Calculated properties

According to GW (G0W0@PBE), zinc-blende ClCu has a theoretical electronic band gap of 1.69 eV. As measured, it has a band gap of 3.4 eV (zincblende).
According to GGA-PBEsol, ordered AlSb0.25P0.75 in P-43m (remark: without LO-TO splitting) has a maximum zone-center phonon frequency (no LO-TO splitting) of 405 cm⁻¹.
According to PBE+D3(BJ), InSbSe2Te in R3m has a bulk modulus K of 36 GPa.
According to PBE+D3(BJ), AlGaO3 in Cm (remark: doubtful) has a directional harmonic mean hole mass ⟨1/mh*⟩⁻¹ of 3.762 m_0.
At the r2SCAN+rVV10 level, defect chalcopyrite HgGa2Te4 in I-4 shows a volume of 32.0 Å^3/atom.
According to PET-OMat-S (machine-learned potential), ordered Hf0.6Ti0.4N in R-3m (+2% uniaxial strain along [0001], other dimensions held) has an E_strained − E_unstrained of 5.642 meV per atom and a σ (uniaxial, tension positive) of 8.102 GPa.
At the WC level, AlAuCa6 in C2/m (remark: doubtful: it includes the strain energy of another functional's geometry) shows an E_f of -0.20 eV atom⁻¹.
According to GGA-PBEsol, ordered NaGa0.5Al0.5O2 in C2/m has a bulk modulus K of 134 GPa.
At the LDA level, InB3N4 in P-43m shows a theoretical direct gap Eg,dir of 3.413 eV.
At the LDA level, AgMoP2Se6 in C2 shows a magnetization M of 0.29 Bohr magnetons per atom.
At the HSE level, GeN2Zn in R3m shows a theoretical direct gap Eg,dir of 0.435 eV. When GeN2Zn (beta-NaFeO2-type orthorhombic, Pna21) is measured, the band gap is 3.4 eV (powder, UV-vis diffuse reflectance).
At the r²SCAN level, IrO5W in Amm2 shows a DOS within ~0.2 eV of EF of 0.236 states/eV per atom.
According to r²SCAN, FeSb3 in Im-3 (on the lattice of RhSb3) has a DOS within ~0.4 eV of EF of 0.463 states/eV per atom, a spin polarisation in the vicinity of the Fermi level of -75.37 % and a largest atomic spin magnetic moment of 1.335 μB.
At the GGA-PBEsol level, MgO3Zn2 in Cm (+1.2% biaxial strain in the (100) plane) shows a directional harmonic mean hole mass ⟨1/mh*⟩⁻¹ of 0.688 m_0, an E_strained − E_unstrained of 1.802 meV per atom and a mean biaxial stress (tension positive) of 2.156 GPa.
At the GGA-PBEsol level, ordered Cd0.25Mg0.75S0.75Te0.25 in P3m1 (+2% biaxial strain in the (0001) plane) shows an electron effective mass of 0.20 m_0.
According to LDA, a free-standing 2D crystal of PdS6Ta2 (+0.8% biaxial strain in its plane) has a mean distance to the closest neighbouring atom of 2.383 Å, a geometric thickness (center to center of the outermost atoms) of 3.616 Å, a distance from sulfur to the closest atom in its first coordination shell of 2.317 Å and a distance from S to its farthest first-shell neighbor of 2.578 Å.
At the GGA-PBEsol level, InAlAsSb in P3m1 (remark: without LO-TO splitting) shows a maximum zone-center phonon frequency (no LO-TO splitting) of 340 cm⁻¹.
At the r²SCAN level, pyrite-type F2Mg (at 20 GPa) shows a volume of 8.8 Å^3/atom. In experiments on F2Mg (P42/mnm) at ambient pressure, the volume is 10.87 Å³/atom (diffraction).
At the HSE06@PBE level, BGaP2 in P3m1 (+2% biaxial strain in the (0001) plane, other dimensions held) shows a theoretical electronic band gap of 1.21 eV.
At the SCAN level, MgO2Pb in Amm2 shows a directional harmonic mean hole mass ⟨1/mh*⟩⁻¹ of 0.733 m_0.
At the SevenNet-0 (machine-learned potential) level, LaYAl2O6 in R32 shows an E_f of -3.32 eV atom⁻¹.
According to PBE+D3(BJ), Bi6Se5Te in P3m1 has a length of lattice vector a of 4.253 Å, a c of 22.86 Å, a density of 8.237 g cm⁻³, a mean distance to the closest neighbouring atom of 2.966 Å, a distance from tellurium to the closest atom in its first coordination shell of 3.052 Å and a distance from Te to its farthest first-shell neighbor of 3.052 Å.
At the GGA-PBE level, Au2GeP2 in Cmcm shows a frequency of the lowest Γ-point optical mode (negative values denote imaginary frequencies) of -37.81 cm⁻¹.
According to SevenNet-0 (machine-learned potential), CoSi4W in P4/mmm has a single-crystal elastic constant C11 of 165.9 GPa, a single-crystal elastic constant C12 of 171.3 GPa, a single-crystal elastic constant C13 of 181.5 GPa, a single-crystal elastic constant C33 of 366.9 GPa and a single-crystal elastic constant C44 of 93.65 GPa.
According to GGA-PBE, HfNbO6Pb2 in P4/mmm (+0.75% biaxial strain in the (100) plane) has an E_strained − E_unstrained of 1.657 meV per atom and a mean biaxial stress (tension positive) of 2.468 GPa.
At the r2SCAN+rVV10 level, ClPW in P-6m2 (at 1 GPa) shows a DOS within ~0.2 eV of EF of 0.597 states/eV per atom.
According to rev-vdW-DF2, ordered W0.25Mo0.75Se1.5Te0.5 in P3m1 (-2% uniaxial strain along [1-100]) has a directional harmonic mean hole mass ⟨1/mh*⟩⁻¹ of 1.405 m_0, an E_strained − E_unstrained of 4.544 meV per atom and a σ (uniaxial, tension positive) of -3.314 GPa.
According to GGA-PBE, ordered In0.25Ga0.75N in Pm (+2% uniaxial strain along [010], other dimensions held) has a mean distance to the closest neighbouring atom of 1.995 Å, a distance from gallium to the closest atom in its first coordination shell of 1.934 Å and a distance from Ga to its farthest first-shell neighbor of 2.036 Å.
At the PBE+D3(BJ)-ATM level, tetragonal GeO2 (-1% biaxial strain in the (001) plane) shows a theoretical direct gap Eg,dir of 1.473 eV. Measurements on unstrained GeO2 (rutile, P42/mnm) find a band gap of 4.68 eV (10 K, optical absorption).
According to HSE, a free-standing 2D crystal of Al2H8Mg (+0.5% biaxial strain in its plane) has an ionization potential of 8.69 eV.
At the GGA-PBEsol level, AsCd2Cl in P3m1 (at 1.5 GPa) (remark: without LO-TO splitting) shows a maximum zone-center phonon frequency (no LO-TO splitting) of 217 cm⁻¹.
According to LDA, Be2GeLiSi in P4/nmm (-0.5% biaxial strain in the (001) plane) has an E_strained − E_unstrained of 0.414 meV per atom and a mean biaxial stress (tension positive) of -0.905 GPa.